With GGA-PBE, we obtain for CsI3 (space group No. 62) an E_f of -1.0 eV/atom. Measurements on it find a formation enthalpy of -361 kJ/mol (orthorhombic).
Calculations on SrPbHfTiO6 (space group No. 82) with GGA-PBE yield an E_f of -2.9 eV/atom.
Calculations on MgHgSi2S5O (space group P1) with GGA-PBEsol yield an E_f of -0.8 eV/atom.
With GGA-PBEsol, we obtain for α-cristobalite SiO2 (space group P41212) (remark: doubtful: it includes the strain energy of another functional's geometry) an E_f of -2.9 eV/atom. In the lab, it shows a formation enthalpy of -909 kJ/mol (α-cristobalite, 298 K).
Calculations on PtTe2 (space group No. 164) with r2SCAN+SOC (remark: doubtful: it includes the strain energy of another functional's geometry) yield an E_f of -0.4 eV/atom. Experimentally, it has a formation enthalpy of -81 kJ/mol (powder, 298.15 K, calorimetry).
Calculations on B3Al2As5 (space group No. 5) with GGA-PBEsol (remark: doubtful: it includes the strain energy of another functional's geometry) yield an E_f of 0.0 eV/atom.
With PET-MAD-S 1.6 (machine-learned potential), we obtain for SnPtTe4 (space group Imma) an E_f of -0.3 eV/atom.
Calculations on Y2AlGaO6 (space group No. 146) with MACE-MPA-0 (machine-learned potential) yield an E_f of -3.1 eV/atom.
With PET-MAD-S 1.6+D3(BJ) (machine-learned potential), we obtain for Mg4S2TeSe (space group Pm) an E_f of -1.5 eV/atom.
Calculations on Pt2S2SeTe (space group No. 156) with PBE+D3(BJ) yield an E_f of -0.4 eV/atom.
With GGA-PBEsol, we obtain for Pb4SnSeS4 (space group No. 44) (remark: doubtful: it includes the strain energy of another functional's geometry) an E_f of -0.5 eV/atom.
Calculations on HfTiSi4 (space group Amm2) with GGA-PBE yield an E_f of -0.6 eV/atom.